Simulation summary

crystal & space group & system & method & calculated band gap [eV] & measured \\
\hline
MgO & Fm-3m & - & revTPSS & 4.7 & band gap 7.77 eV (reflectance) \\
(100) tetragonal tin monophosphide surface & - & 11.6 Å thick layer & optB86b-vdW & 0.0 & - \\
Al₂GaP₃ & I4̄m2 & - & HSE06@PBE & 2.3 & - \\
orthorhombic diantimony triselenide & Pnma & isolated sheet, 2 layers thick & HSE06@PBE & 1.2 & bulk Sb2Se3 (Pnma): band gap 1.2 eV (300 K) \\
Ga₂InP₂As & - & (100)-oriented film, film thickness ~8 Å, plane indexed on the ordered lattice, Sb replacing the outermost As atoms & DFT-LDA & 1.1 & - \\
MoTiS₂Te₂ & P3m1 & - & PBE+D3(BJ) & 0.0 & - \\
orthorhombic MgGeN2 & Pna21 & (010) surface, 6.7 Å film & DFT-LDA & 1.9 & MgGeN2 (Pna21): band gap 4.28 eV (film, optical transmittance) \\
TiO2 & P6222 & (11-20) surface, 12.4 Å film & DFT (r2SCAN) & 3.6 & bulk TiO2 (tetragonal): band gap 3.05 eV \\